Simulation summary

H6K2O6Pb (No. 148) by HSE06 → lattice constant a 6.830 Å, lattice constant c 12.46 Å; vs experiment: a = 6.621, c = 12.975 Å (diffraction)
Tl2PtCl6 (Fm-3m), Ga substituting for Pt, 1 in 4 by r²SCAN → lattice constant a 9.793 Å, mean distance from the doped site to its 6 nearest neighbours 2.371 Å, change in volume per atom -1.564 %
Y2C3N6 (C2/m) by r²SCAN → lattice constant a 14.29 Å, lattice constant b 3.775 Å, lattice constant c 5.225 Å, density 3.529 g/cm³, mean distance to the nearest neighbour 1.426 Å, β of the conventional cell 95.91 °
Sn3Ge5SeTe7 (P1), Sb substituting for Te (site 2 of 7), 1 in 14 by PBEsol → lattice constant a 4.204 Å, lattice constant b 7.475 Å, lattice constant c 14.02 Å, mean distance from the doped site to its 6 nearest neighbours 2.953 Å, change in volume per atom -1.247 %
Cd3Mg3S4Te2 (No. 156), Bi(Te) defect (next to 1 Cd and 3 Mg), 1 out of 8 by r²SCAN → lattice constant a 4.234 Å, lattice constant c 21.11 Å, mean distance from the doped site to its 4 nearest neighbours 2.799 Å, change in volume per atom 0.192 %
Pt9CuSn2 (P4/mmm) by r²SCAN → lattice constant a 3.971 Å, lattice constant c 11.93 Å
Ba3Hf2MnO9 (P-3m1) by PBEsol → lattice constant a 5.727 Å, lattice constant c 7.022 Å
Cd5HgSSe5 (No. 146) by r²SCAN → lattice constant a 7.470 Å, lattice constant c 21.12 Å
CGe9Si2 (No. 156) by r²SCAN → lattice constant a 3.856 Å, lattice constant c 19.13 Å
Ni3RuSi4Y2 (No. 115) by r²SCAN → lattice constant a 3.950 Å, lattice constant c 9.632 Å
Ba2CuSi2O7 (P-421m) by r²SCAN → lattice constant a 8.331 Å, lattice constant c 5.281 Å; vs experiment: a = 8.284, c = 5.313 Å (diffraction)
Mo3S5Se (No. 156) by r2SCAN+rVV10 → lattice constant a 3.196 Å, lattice constant c 18.75 Å